First-principles data

compound & symmetry & case & theory & remark & result & experimental value \\
\hline
Sc3TiN4 & Pm-3m & +2% uniaxial strain along [111] & GGA-PBE & doubtful & mean density of states in a window of roughly ±0.2 eV centred on E$_F$ 0.165 states/eV per atom & - \\
Pd3Fe & Fm-3m & - & MACE-MPA-0 (machine-learned potential) & - & ΔE relative to Pm$\bar{3}$m 87.59 meV/atom & - \\
ordered Mg$_{0.5}$Zn$_{0.5}$F$_2$ & No. 141 & - & GGA-PBE & - & ρ 4.306 g/cm³; ⟨d$_{NN}$⟩ 2.172 Å; unit cell dimension a 5.037 Å; c lattice constant 10.07 Å; mean distance d$_{avg}$ of the 8 nearest atoms from the Mg site 2.168 Å & - \\
α′-Ag3In & Pm-3m & at 15 GPa & CHGNet 0.3.0 (machine-learned potential) & - & V/N 16.9 Å³ per atom & Ag3In (Pm-3m) at ambient pressure: volume 17.79 Å³/atom (diffraction) \\
ordered In$_{0.2}$Ga$_{0.8}$As & No. 160 & +1.6% uniaxial strain along [1-100] & PET-OMat-S (machine-learned potential) & - & strain energy per atom 1.733 meV/atom; σ (uniaxial, tension positive) 1.383 GPa & - \\
In$_3$NiPd & No. 156 & +0.75% uniaxial strain along [11-20] & MACE-MPA-0 (machine-learned potential) & - & strain energy per atom 0.317 meV/atom; σ (uniaxial, tension positive) 0.697 GPa & - \\
HfNbO₄ & I4₁/amd, tetragonal & - & SevenNet-0 (machine-learned potential) & - & c$_{44}$ 45.75 GPa; Hill-averaged Poisson ratio 0.349; aggregate compressional wave velocity V$_P$ 6.083 km s⁻¹; S-wave velocity of the polycrystalline material 2.930 km s⁻¹; elastic-constant Debye temperature T$_D$ 443.5 K & - \\
ZnMnSe$_2$ & No. 156 & - & revPBE & - & maximum local spin moment 4.209 Bohr magnetons & - \\
CuCo & No. 221 & - & GGA-PBE & doubtful: it includes the strain energy of another functional's geometry & ΔE relative to Cm 136.6 meV/atom & - \\
ordered W$_{0.25}$Mo$_{0.75}$Te$_2$ & No. 187 & - & optB88-vdW & - & shear modulus (VRH average) 24.33 GPa; polycrystalline Young's modulus (Hill) 59.88 GPa; c$_{11}$ 117.5 GPa; c$_{12}$ 33.42 GPa; c$_{13}$ 11.08 GPa & - \\
Sc$_2$CdO$_4$ & No. 227 & - & SevenNet-0 (machine-learned potential) & - & bulk modulus 134 GPa & - \\
GaSb$_3$SeTe$_5$ & No. 44 & +1% uniaxial strain along [010] & GGA-PBEsol & doubtful & mean density of states in a window of roughly ±0.2 eV centred on E$_F$ 0.470 states/eV per atom & - \\
Al3SbAs2 & P3m1 & -4.5% biaxial strain in the (0001) plane & B3PW91 & - & theoretical minimum direct band gap 1.701 eV & - \\
ordered MgGa$_{0.5}$Al$_{1.5}$O$_4$ & No. 8 & +1.5% uniaxial strain along [010] & mBJ & - & hole conductivity effective mass (directional harmonic mean) 1.797 m₀ & - \\
Tl3SbI6 & Fm-3m & at 6 GPa & HSEsol & - & theoretical energy band gap 0.00 eV & - \\
SnGe$_2$TeS$_2$Se$_3$ & - & 2D sheet & r²SCAN & doubtful & vacuum work function 5.63 eV & - \\
ZrGeSi$_2$O$_8$ & No. 10 & - & MACE-MPA-0+D3(BJ) (machine-learned potential) & - & lowest ω$_{opt}$(Γ) (< 0 if imaginary) 150.5 cm-1 & - \\
MoSi2-type Al$_2$Os & - & -1.6% biaxial strain in the (001) plane & GW (G₀W₀@PBE) & - & theoretical minimum direct band gap 1.871 eV & - \\
Pb$_2$Ni$_3$Pt$_3$ & No. 115 & - & PET-OMat-S (machine-learned potential) & - & shear modulus (VRH average) 45.55 GPa; polycrystalline Young's modulus (Hill) 124.5 GPa; c$_{11}$ 202.6 GPa; c$_{12}$ 135.6 GPa; c$_{13}$ 125.9 GPa; c$_{33}$ 218.6 GPa & - \\
SnMnS$_2$ & No. 12 & - & GGA-PBE & - & formation energy -0.42 eV atom⁻¹ & - \\
GeScSbTe$_4$ & No. 119 & -0.75% uniaxial strain along [001] & LDA & - & theoretical energy band gap 0.00 eV & - \\
NbTa$_2$Si$_6$ & No. 21 & - & rSCAN & - & mean density of states in a window of roughly ±0.2 eV centred on E$_F$ 0.357 states/eV per atom & - \\
orthorhombic GeTe & - & - & PET-OMat-S (machine-learned potential) & doubtful: it includes the strain energy of another functional's geometry & E − E$_{rocksalt}$ -1.39 meV/atom & - \\
MoMn & No. 221 & - & GGA-PBE & - & V/N 13.5 Å³ per atom & - \\
Sr3FeWO7 & I4mm & +3.6% shear strain between [001] and [110] & GGA-PBE & - & ⟨d$_{NN}$⟩ 2.097 Å; shortest O–neighbor distance in the first coordination shell 1.872 Å; longest O bond length in the first coordination shell 2.044 Å & - \\
ordered HfGe$_{0.5}$Si$_{0.5}$O$_4$ & No. 65 & - & GGA-PBEsol & - & theoretical energy band gap 1.58 eV & - \\
Ni$_2$LuB$_2$C & No. 139 & -0.75% uniaxial strain along [110] & GGA-PBEsol & - & mean density of states in a window of roughly ±0.2 eV centred on E$_F$ 0.482 states/eV per atom; strain energy per atom 0.580 meV/atom; σ (uniaxial, tension positive) -2.551 GPa & - \\
Al$_4$Ga$_2$PAs$_5$ & No. 156 & - & GGA-PBE & - & V/N 23.6 Å³ per atom & - \\
YSc5N6 & Pmmm & - & LAK & doubtful: it includes the strain energy of another functional's geometry & formation energy -2.03 eV atom⁻¹ & - \\
TiNbSr$_2$O$_6$ & No. 123 & - & GGA-PBE & - & unit cell dimension a 4.005 Å; c lattice constant 8.016 Å; ρ 5.322 g/cm³; ⟨d$_{NN}$⟩ 2.148 Å; shortest O–neighbor distance in the first coordination shell 1.995 Å; longest O bond length in the first coordination shell 2.012 Å & - \\
Zr3Ge3N8 & R3 & - & HSE06@PBE & - & theoretical energy band gap 2.26 eV & - \\
Al$_3$Zn$_5$ & No. 22 & - & PET-OMat-S (machine-learned potential) & - & V/N 15.7 Å³ per atom & - \\